Within PET-OMAD-S (machine-learned potential), Ga2BAs2Sb in P3m1 is found to have a compression modulus of 73 GPa.
In6GaP2Sb5 in R3m was studied in MACE-MPA-0 (machine-learned potential), where its compression modulus equals 45 GPa.
Co2MnGa in P4/mmm (initial structure: P4/mmm, variant 2) was studied in DFT (r2SCAN), where its compression modulus equals 179 GPa.
Within DFT-PBEsol, Zr3NbIn2C2 in P3m1 is found to have a compression modulus of 134 GPa.
Within MACE-MPA-0 (machine-learned potential), Sc4GeTe3 in Pm-3m is found to have a compression modulus of 62 GPa.
Within DFT (LDA), C2N2Te3 in Pnma is found to have a compression modulus of 15 GPa.
Within SevenNet-0 (machine-learned potential), HfPdNiAl in P-6m2 is found to have a compression modulus of 159 GPa.
Mg3Y2CuAu in C2 (ordered C2 structure) was studied in SevenNet-l3i5 (machine-learned potential), where its compression modulus equals 45 GPa.
Within PET-MAD-S 1.6 (machine-learned potential), BaZnGa2Ge in I-4m2 is found to have a compression modulus of 52 GPa.
NaLi2LuP2 in P-3m1 was studied in MACE-MPA-0 (machine-learned potential), where its compression modulus equals 55 GPa.
MgPt2 in Fd-3m (on the lattice of MgNi2) was studied in DFT (r2SCAN), where its compression modulus equals 623 GPa.
kotulskite (PdTe) in P63/mmc was studied in DFT (r2SCAN), where its compression modulus equals 105 GPa.
Within DFT-PBEsol, K2Na2PoS in P4/nmm is found to have a compression modulus of 19 GPa.
TiCo4Ir in F-43m was studied in MACE-MPA-0 (machine-learned potential), where its compression modulus equals 209 GPa.
Within PET-OMat-S (machine-learned potential), Cu4AgAl5 in P4/mmm (on the lattice of Cu4NiAl5) is found to have a compression modulus of 156 GPa.
Within DFT (r2SCAN), Pb3S2Se in C2/c is found to have a compression modulus of 55 GPa.
PtNi2CuRu4 in P4mm was studied in DFT-PBEsol, where its compression modulus equals 280 GPa.
V5Pd7 in C2/m was studied in PET-OMat-S (machine-learned potential), where its compression modulus equals 173 GPa.
HfPt8 in I4/mmm was studied in GFN1-xTB (tight binding), where its compression modulus equals 152 GPa.
Within DFT (LDA), ordered Ba0.5Sr0.5Te in P4/mmm is found to have a compression modulus of 37 GPa.
Ti4MoCN2 in P-6m2 was studied in GFN1-xTB (tight binding), where its compression modulus equals 186 GPa.
Measurements on TiCo (Pm-3m) find a bulk modulus of 154 GPa. B2 TiCo in Pm-3m was studied in DFT-PBEsol, where its compression modulus equals 177 GPa.
Within rVV10, Nb3VS8 in P-6m2 is found to have a compression modulus of 50 GPa.
Experiment gives MoP2 (Cmc21) a bulk modulus of 238 GPa (equation-of-state fit to compression data). Within DFT (r2SCAN), MoP2 in Cmc21 is found to have a compression modulus of 182 GPa.
Rh2Al2Sn in P-3m1 (fixed Rh2In2Sn cell) was studied in hybrid DFT (HSE06), where its compression modulus equals 78 GPa.
CaIr2In2 in I4/mmm (starting from orthorhombic Fmmm) was studied in MACE-MPA-0 (machine-learned potential), where its compression modulus equals 87 GPa.
Within SevenNet-0 (machine-learned potential), ordered Si0.5Ge0.5O2 in Cmmm is found to have a compression modulus of 247 GPa.
Lu4Co2NiZn in R-3m was studied in hybrid DFT (HSE06), where its compression modulus equals 95 GPa.
Within DFT (r2SCAN), MnTaMoIr in F-43m (remark: doubtful) is found to have a compression modulus of 227 GPa.
In experiments on Ag (Fm-3m), the bulk modulus is 103.8 GPa (300 K, adiabatic). Ag in Fm-3m was studied in MACE-MPA-0 (machine-learned potential), where its compression modulus equals 82 GPa.
ordered Hf0.75Zr0.25N in Pm-3m was studied in PET-MAD-S 1.6 (machine-learned potential), where its compression modulus equals 225 GPa.
Sc2Te2Se in Immm was studied in MACE-MPA-0 (machine-learned potential), where its compression modulus equals 33 GPa.